Calculated properties

Q: What does PET-MAD-S 1.6 (machine-learned potential) give for wurtzite InSb (space group P63mc) (+2% biaxial strain in the (10-10) plane) (remark: without LO-TO splitting)?
A: The ω_max(Γ) is 172 cm^-1.
As measured, unstrained InSb (zincblende, F-43m) has a highest zone-centre phonon of 179.6 cm⁻¹ (300 K, polarized micro-Raman).

Task: estimate the PBE result for an isolated sheet of lead iodide.
Answer: lowest optical-branch frequency at the BZ center (negative for an imaginary mode) 53.08 cm^-1

Task: estimate the SCAN result for tetragonal Pb2ZnTe3 (lead zinc telluride) (space group I4/mmm, #139).
Answer: theoretical bandgap 0.00 eV

Q: What does PBEsol give for orthorhombic Ge3Si3N8 (space group Imm2, #44) (biaxially strained by -1.5% in the (001) plane)?
A: The atomic volume is 9.0 A^3/atom.

Task: estimate the HSE06 result for a sheet of W3S5Te (remark: doubtful).
Answer: electron affinity 3.17 eV

Task: estimate the r²SCAN result for tetragonal PbZnS2 (lead zinc sulfide) (space group I4/mcm, #140).
Answer: crystal density 6.642 g cm⁻³, average nearest-neighbor distance ⟨dNN⟩ 2.568 Å, lattice constant a 7.198 Å, c 6.498 Å and ⟨d⟩ from the S site to its 2 NNs 2.383 Å

Task: estimate the HSE06 result for a sheet of WMoSe4 (+3.6% uniaxial strain in its plane, at right angles to a shortest lattice vector).
Answer: E_vac − E_VBM 5.66 eV

Task: estimate the MACE-MPA-0 (machine-learned potential) result for Pb2TiTaO6 (space group I4/m).
Answer: ΔHf -2.35 eV per atom

Q: What does r²SCAN give for orthorhombic NbW3 intermetallic (space group Cmmm, #65)?
A: The DOS within ~0.2 eV of EF is 0.368 states/eV per atom and the average Fermi velocity is 7.574 10⁵ m/s.

Q: What does SevenNet-l3i5 (machine-learned potential) give for tetragonal La2ScAlO6 (lanthanum scandium aluminum oxide) (space group P4/mmm, #123)?
A: The atomic volume is 12.3 A^3/atom.

Q: What does PBEsol give for K2NiF4-type Sr2ZrO4 (remark: doubtful)?
A: The CBM effective mass is 0.52 m0.

Q: What does PBEsol give for monoclinic CuNi2O3 (copper nickel oxide) (space group C2/m, #12)?
A: The minimum distance from Ni to its nearest neighbors is 1.977 Å and the maximum first-shell Ni–neighbour separation r_max is 2.129 Å.

Task: estimate the r²SCAN result for Li2CdSiTe4 (space group I-4).
Answer: ΔHf -0.64 eV per atom

Task: estimate the HSE06@PBE result for perovskite sodium zinc fluoride (biaxially strained by -3% in the (001) plane).
Answer: theoretical bandgap 6.48 eV

Q: What does PBE give for trigonal yttrium scandate (space group P3m1, #156)?
A: The CBM effective mass is 1.00 m0.

Task: estimate the PBE+D3(BJ) result for PtCdSb3 (space group I4mm).
Answer: crystal density 9.789 g cm⁻³, average nearest-neighbor distance ⟨dNN⟩ 2.866 Å, lattice constant a 3.720 Å, c 16.50 Å and ⟨d⟩ from the Cd site to its 9 NNs 2.976 Å

Task: estimate the r²SCAN result for hexagonal Hf6FeTeS (space group P-6, #174) (remark: doubtful).
Answer: atomic volume 18.9 A^3/atom

Task: estimate the PBEsol result for orthorhombic Sc2GaAlN4 (scandium gallium aluminum nitride) (space group Imm2, #44) (uniaxially strained by +0.5% along [010]).
Answer: directionally averaged hole effective mass (harmonic mean) 0.332 m0, E_strain 0.210 meV per atom and σ (uniaxial, tension positive) 1.436 GPa

Task: estimate the PBE+D3(BJ) result for InNbS2Se2 (space group P3m1).
Answer: DOS within ~0.2 eV of EF 0.887 states/eV per atom

Task: estimate the PBE result for tetragonal TeMoO6 (space group P4mm, #99) (remark: doubtful).
Answer: ΔHf -1.27 eV per atom

Task: estimate the PBEsol result for monoclinic SnGe (tin germanide) (space group Cm, #8).
Answer: DOS within ~0.4 eV of EF 0.133 states/eV per atom

Q: What does HSE06@PBE give for MgZnSi2N4 (space group Pc) (+3.6% shear strain between [010] and [001])?
A: The theoretical bandgap is 4.76 eV.

Task: estimate the PBEsol result for cubic tungsten trioxide (uniaxially strained by +1.6% along [001]).
Answer: atomic volume 14.0 A^3/atom
In the lab, unstrained WO3 (P21/c) shows a volume of 13.22 Å³/atom (diffraction).

Q: What does SevenNet-0 (machine-learned potential) give for orthorhombic FeCoGa2 intermetallic (space group Pmc21, #26)?
A: The isotropic shear modulus μ (Hill approximation) is 29.79 GPa, the VRH Young's modulus is 81.60 GPa, the ν (Hill average) is 0.370, the longitudinal acoustic velocity (polycrystalline average) is 4.157 km s⁻¹, the vt (polycrystal) is 1.890 km s⁻¹ and the Debye temperature from elastic constants is 272.2 K.